Q: What does DFT (PBE) give for Pb3ZrNb2O9 in Pm?
A: The mean atomic volume is 14.2 Å3/atom.

Q: What does DFT (r2SCAN) give for aluminum (under 16 GPa pressure)?
A: The mean atomic volume is 13.9 Å3/atom.
Experimentally, Al (Fm-3m) at ambient pressure has a volume of 16.60 Å³/atom (diffraction).

Q: What does DFT (PBE) give for In$_{3}$Lu in Pm$\bar{3}$m, No. 221?
A: The mean atomic volume is 24.6 Å3/atom.
As measured, it has a volume of 23.59 Å³/atom (diffraction).

Task: estimate the PET-MAD-S 1.6 (machine-learned potential) result for ZnMgO$_{2}$ in R3m, No. 160 (ε$_{biax}$ = -0.8% in the (0001) plane).
Answer: mean atomic volume 11.7 Å3/atom

Q: What does DFT (PBEsol) give for Sn$_{3}$HfSe$_{8}$ in I$\bar{4}$2m, No. 121 (ε$_{biax}$ = -1.5% in the (001) plane)?
A: The mean atomic volume is 24.6 Å3/atom.

Task: estimate the PET-OMAD-S+D3(BJ) (machine-learned potential) result for Sn$_{3}$S$_{4}$Se$_{2}$ in Cm, No. 8.
Answer: mean atomic volume 21.9 Å3/atom

Task: estimate the MACE-MPA-0 (machine-learned potential) result for SnGeO$_{4}$ in Pmmm, No. 47.
Answer: mean atomic volume 11.2 Å3/atom

Q: What does SevenNet-l3i5 (machine-learned potential) give for Sn$_{4}$Ni$_{4}$AuAg in Pm, No. 6 (-2.4% strain applied along the [010] axis)?
A: The mean atomic volume is 17.4 Å3/atom.

Task: estimate the r²SCAN+SOC result for ZrTi3N4 in Cmmm.
Answer: mean atomic volume 10.2 Å3/atom

Task: estimate the DFT (PBEsol) result for MoWSi$_{2}$C$_{4}$ in P3m1, No. 156 (P3m1 ordering, 30% unlike pairs).
Answer: mean atomic volume 11.5 Å3/atom

Task: estimate the DFT (r2SCAN) result for rock-salt PbTe in Fm-3m.
Answer: mean atomic volume 34.9 Å3/atom
Measurements on it find a volume of 33.73 Å³/atom (diffraction).

Task: estimate the PBE+D3(BJ) result for Mo$_{2}$W$_{2}$S$_{3}$Se$_{5}$ in Cm, No. 8.
Answer: mean atomic volume 18.9 Å3/atom

Task: estimate the PET-OMat-S (machine-learned potential) result for Ni$_{2}$FeMn in I$\bar{4}$m2, No. 119 (-0.75% strain applied along the [100] axis) (remark: not the ground state).
Answer: mean atomic volume 11.0 Å3/atom

Task: estimate the DFT (PBE) result for AlFe$_{2}$W in Fm$\bar{3}$m, No. 225 (remark: not the ground state).
Answer: mean atomic volume 12.5 Å3/atom

Q: What does SevenNet-l3i5 (machine-learned potential) give for magnesium germanium arsenide in Pna2$_{1}$, No. 33?
A: The mean atomic volume is 25.6 Å3/atom.

Task: estimate the AM05 result for magnesium oxide.
Answer: mean atomic volume 9.6 Å3/atom
As measured, MgO (Fm-3m) has a volume of 9.35 Å³/atom (300 K, diffraction).

Q: What does WC give for ZnCdSSe in P3m1, No. 156?
A: The mean atomic volume is 23.5 Å3/atom.

Task: estimate the MACE-MPA-0 (machine-learned potential) result for NiRu$_{3}$ in Pmmm, No. 47 (ε$_{biax}$ = +1% in the (001) plane).
Answer: mean atomic volume 13.4 Å3/atom

Q: What does rVV10 give for Ge$_{2}$SnMgO$_{4}$ in P4mm, No. 99 (under 1.5 GPa pressure)?
A: The mean atomic volume is 15.4 Å3/atom.

Task: estimate the PET-MAD-S 1.6 (machine-learned potential) result for AlGa$_{3}$As$_{4}$ in P3m1, No. 156 (under 2 GPa pressure).
Answer: mean atomic volume 22.2 Å3/atom

Task: estimate the DFT (PBE) result for AlAg$_{2}$Li in Fm$\bar{3}$m, No. 225.
Answer: mean atomic volume 15.9 Å3/atom
When it is measured, the volume is 15.74 Å³/atom (diffraction).

Q: What does DFT (PBEsol) give for wurtzite cadmium oxide?
A: The mean atomic volume is 16.3 Å3/atom.
Experiment gives CdO (Fm-3m) a volume of 12.95 Å³/atom (diffraction).

Task: estimate the DFT (PBEsol) result for stannite copper manganese tin selenide.
Answer: mean atomic volume 23.0 Å3/atom

Task: estimate the MACE-MPA-0 (machine-learned potential) result for NiH in Fm-3m.
Answer: mean atomic volume 6.5 Å3/atom